First-principles data

Compound & Symmetry & Case & Theory & Remark & Result & measured \\
\hline
HfTaNb & No. 156 & - & MACE-MPA-0 (machine-learned potential) & - & stiffness matrix element C44 32.85 GPa; Poisson's ratio from the Hill-averaged bulk and shear moduli 0.401; longitudinal sound speed in the polycrystalline material 3.747 km/s; vt (polycrystal) 1.524 km/s; Debye characteristic temperature from elastic data 190.9 K & HfTaNb (alloy, Im-3m): Debye temperature = 189 K (calorimetric, relaxation calorimetry) \\
Pd3Pt2Ni3 & No. 160 & at 12 GPa & DFT-r2SCAN & - & magnetic moment per atom 0.52 μB per atom & - \\
Pb2Se3 & No. 15 & - & PET-OMat-S (machine-learned potential) & doubtful: it relaxed to a cell whose proportions differ from the given one's by over 8% & V/N 29.4 Å^3/atom & - \\
Zr2WAl2 & No. 127 & - & LDA+SOC & - & density of states within about 0.2 eV of the Fermi energy 0.659 states/eV per atom & - \\
B4NP2As & No. 156 & - & DFT-r2SCAN & - & formation energy -0.15 eV atom⁻¹ & - \\
C14H8Se2 & No. 14 & - & GW (G0W0 from PBE) & - & calculated band-gap energy 4.19 eV & - \\
Ta2CoIrSi2 & P-4m2 & - & mBJ & doubtful & CBM effective mass 0.26 m_0 & - \\
MgCdSe2 & Amm2 & +0.5% biaxial strain in the (100) plane & DFT-HSE06 & - & cell length a 4.418 Å; b lattice parameter 8.964 Å; lattice parameter c 11.86 Å; density ρ 4.167 g/cm3; ⟨dNN⟩ 2.599 Å; distance from cadmium to the closest atom in its first coordination shell 2.647 Å & - \\